Calculations on Be1 Te2 Zn1 (No. 6) (ordering with Pm symmetry, 58% of pairs unlike) with MACE-MPA-0 (machine-learned potential) yield a Hill-averaged shear modulus G_H of 26.91 GPa, a Young's modulus E in the Hill approximation of 69.23 GPa, a highest phonon frequency at q = 0 for the cell used in the calculation of 475.9 1/cm, a ΔE relative to the Pna21 configuration of 11.24 meV per atom, a Poisson's ratio ν_H in the Hill approximation of 0.286 and a polycrystalline longitudinal sound velocity of 4.162 km/s.
Calculations on YbFe2O4 (R-3m) with rev-vdW-DF2 (remark: 4f moments left out) yield an electronic DOS in a window of about ±0.2 eV centered on the Fermi energy of 0.689 states/eV per atom, a spin polarization around the Fermi energy of -54.21 % and a largest on-site spin moment of 3.359 μB.
Calculations on Al2 Bi1 In8 P8 Sb1 (No. 6) (under biaxial strain of -1% in the (010) plane) with HSE12s yield a calculated band gap E_g of 0.59 eV.
Calculations on Mn1 Ni3 Sc2 (No. 65) (+0.8% [001] uniaxial strain) with DFT (PBEsol) yield an a of 4.133 angstrom, a b of 12.61 angstrom, a cell parameter along the c axis of 3.213 angstrom, a ρ_calc of 6.364 g/cm3, an average nearest-neighbour interatomic distance of 2.561 angstrom and a min. Ni–1NN distance of 2.521 angstrom.
With rev-vdW-DF2, we obtain for Bi2 Pb1 S4 (No. 166) a formation enthalpy of -0.53 eV per atom.
With EAM (force field), we obtain for FeNi (R-3m) an atomic volume of 11.2 Å³/atom. Experiment gives FeNi (P4/mmm) a volume of 11.49 Å³/atom (diffraction).
With r²SCAN+rVV10, we obtain for Pb1 Pd3 (No. 221) an atomic volume of 16.6 Å³/atom. In the lab, it shows a volume of 16.16 Å³/atom (diffraction).
With r²SCAN+rVV10, we obtain for C14H16Cu2N8S4 (No. 2) a magnetic moment per atom of 0.05 μB per atom.